Simulation summary

With r2SCAN+D3(BJ), we obtain for orthorhombic N (Cmcm) (-1.5% [010] uniaxial strain) (remark: doubtful: two programs disagree under rev-vdW-DF2) an atomic volume of 19.4 Å³ per atom.
With PBEsol+D3(BJ), we obtain for trigonal BaLuO6I (P312) (+2% (0001) biaxial strain) an atomic volume of 16.6 Å³ per atom.
Calculations on tetragonal BaAu2P2 (I4/mmm) with DFT-PBEsol yield an atomic volume of 20.4 Å³ per atom.
Calculations on orthorhombic BaCd2Sb2 (Fmmm) with hybrid DFT (HSE06) yield an atomic volume of 31.2 Å³ per atom.
Calculations on orthorhombic SrAl2O4 (Pnma) with r2SCAN+D3(BJ)-ATM yield an atomic volume of 10.1 Å³ per atom. In the lab, SrAl2O4 (P21) shows a volume of 13.71 Å³/atom (diffraction).
With MACE-MPA-0 (machine-learned potential), we obtain for monoclinic BaCO3 (at 12 GPa) an atomic volume of 12.2 Å³ per atom. Experimentally, BaCO3 (Pnma) at ambient pressure has a volume of 15.22 Å³/atom (diffraction).
Calculations on rhombohedral ordered GaP0.2As0.6Sb0.2 (R3m) with r2SCAN+D3(BJ)-ATM yield an atomic volume of 23.1 Å³ per atom.
Calculations on rhombohedral Na2LaTlI6 (R3) (at 3 GPa) with PET-OMAD-S (machine-learned potential) yield an atomic volume of 35.4 Å³ per atom.
With CHGNet 0.3.0+D3(BJ) (machine-learned potential), we obtain for 4H-SnS2 an atomic volume of 22.5 Å³ per atom.
With r2SCAN+rVV10, we obtain for MoNiGa (Imma) an atomic volume of 12.8 Å³ per atom.
With DFT (LDA), we obtain for orthorhombic TiMoPtNi (Pmmm) an atomic volume of 13.5 Å³ per atom.
Calculations on orthorhombic Mg3Ni2Cu (Cmmm) with DFT-PBEsol yield an atomic volume of 14.1 Å³ per atom.
Calculations on wurtzite ZnSe (P63mc) (+2% (11-20) biaxial strain) with PBEsol+D3 yield an atomic volume of 22.2 Å³ per atom. When unstrained ZnSe (P63mc) is measured, the volume is 22.39 Å³/atom (diffraction).
With TM, we obtain for SO3 (P6322) an atomic volume of 7.6 Å³ per atom. Experimentally, SO3 (Pna21) has a volume of 14.34 Å³/atom (diffraction).
Calculations on tetragonal TaRuCoAl (P4mm) with MS-B86bl yield an atomic volume of 13.8 Å³ per atom.
With hybrid DFT (HSE06), we obtain for hexagonal Nb4B2SnTe (P-6m2) (-2.4% [11-20] uniaxial strain) an atomic volume of 16.2 Å³ per atom.
With PET-OMat-S (machine-learned potential), we obtain for rhombohedral BaHfBi2 (R-3m) (+1% (0001) biaxial strain) an atomic volume of 34.9 Å³ per atom.
Calculations on rhombohedral Al2NP (R3m) with revTPSS yield an atomic volume of 15.1 Å³ per atom.
With DFT-PBEsol, we obtain for orthorhombic HfTaPdSb3 (I212121) an atomic volume of 20.7 Å³ per atom.
Calculations on tetragonal MgRuGa (I4mm) with HISS yield an atomic volume of 15.2 Å³ per atom.
Calculations on orthorhombic CaSn2Te3 (Immm) with DFT (LDA) yield an atomic volume of 30.8 Å³ per atom.
Calculations on monoclinic ordered AgBr0.5I1.5 (Pm) with HSE06+D3(BJ) (remark: doubtful: it relaxed to a cell whose proportions differ from the given one's by over 8%) yield an atomic volume of 30.4 Å³ per atom.
Calculations on orthorhombic O (Cmcm) (at 6 GPa) with r2SCAN+D3(BJ) yield an atomic volume of 9.5 Å³ per atom.
With PET-OMAD-S+D3(BJ) (machine-learned potential), we obtain for monoclinic Ag2SiS3 (Cc) (at 8 GPa) an atomic volume of 16.8 Å³ per atom.
With AM05, we obtain for cubic TiTa2Ru (F-43m) (at 9 GPa) an atomic volume of 15.2 Å³ per atom.
Calculations on tetragonal TiGeO4 (I-4m2) (-2.4% (110) biaxial strain) with rigid-ion Morse (force field) yield an atomic volume of 10.5 Å³ per atom.
With vdW-DF3-opt1, we obtain for SrCu2O3 (Cmmm) an atomic volume of 13.0 Å³ per atom.
Calculations on rhombohedral Ag2Cu3Al3 (R32) with r2SCAN+SOC yield an atomic volume of 14.3 Å³ per atom.
With HISS, we obtain for trigonal HgZn2S2Te (P3m1) an atomic volume of 24.2 Å³ per atom.
With EAM (force field), we obtain for cubic Au6MgAl (Fm-3m) an atomic volume of 17.3 Å³ per atom.
Calculations on trigonal In2Al4P5As (P3m1) with PET-OMAD-S (machine-learned potential) yield an atomic volume of 22.4 Å³ per atom.
With DFT-PBEsol, we obtain for monoclinic ordered Sc0.5Al0.5BN2 (Pm) an atomic volume of 8.8 Å³ per atom.